Calculated properties

| Crystal | Symmetry | Functional | Volume [Å^3/atom] | experimental value |
|---|---|---|---|---|
| CdF$_{8}$H$_{4}$Sr | #22 | HSE06 hybrid DFT | 11.6 | - |
| Al$_{3}$Ga$_{2}$O$_{8}$ | #12 | DFT (PBEsol) | 9.8 | - |
| S$_{4}$Se$_{2}$TaW$_{2}$ | #8 | r2SCAN+D3(BJ) | 19.2 | - |
| PtRhRu$_{2}$ | #99 | BEEF-vdW | 14.5 | - |
| Ag$_{2}$Cu$_{5}$ | #166 | MACE-MPA-0 (machine-learned potential) | 14.0 | - |
| AsCTi$_{2}$ | #166 | DFT (PBEsol) | 13.1 | - |
| SiS | Imma | HSE06+D3 | 24.3 | - |
| MoReS$_{2}$Se$_{2}$ | #6 | r2SCAN+D3(BJ) | 19.1 | - |
| Br$_{2}$Zr | #148 | DFT (PBEsol) | 26.8 | - |
| As$_{2}$MgSn$_{2}$ | #166 | rVV10 | 25.6 | - |
| YPtAu2 | I4/mmm | SevenNet-0 (machine-learned potential) | 19.1 | - |
| ordered PbS$_{0.25}$Se$_{0.25}$Te$_{0.5}$ | #8 | PET-OMAD-S (machine-learned potential) | 30.1 | - |
| Al$_{2}$Ga$_{3}$InN$_{6}$ | #5 | DFT (PBEsol) | 11.7 | - |
| In$_{2}$PtZr | #123 | r2SCAN meta-GGA | 19.8 | - |
| CsNa5Bi2 | P3m1 | r2SCAN meta-GGA | 37.5 | - |
| hexagonal Re$_{2}$U | - | DFT (PBEsol) | 17.6 | volume = 18.24 Å³/atom (diffraction) |
| Ge$_{3}$Si$_{3}$V$_{2}$W | #5 | MACE-MPA-0 (machine-learned potential) | 13.8 | - |
| CoSe$_{4}$V$_{2}$ | #12 | r2SCAN meta-GGA | 16.8 | - |
| Ir$_{4}$MgSc$_{5}$ | #123 | DFT (PBEsol) | 17.9 | - |
| Al4SnSiSe2 | I-4 | WC | 25.4 | - |
| SrTeO4 | P2/c | r2SCAN+rVV10 | 14.4 | SrTeO4 (Pbcn): volume = 15.40 Å³/atom (295 K, diffraction) |
| Hf$_{2}$PtRe | #65 | PET-OMat-S (machine-learned potential) | 17.9 | - |
| MgCuP | F-43m | PET-OMat-S (machine-learned potential) | 16.5 | - |
| HgSe$_{2}$Sn | #160 | rev-vdW-DF2 | 30.7 | - |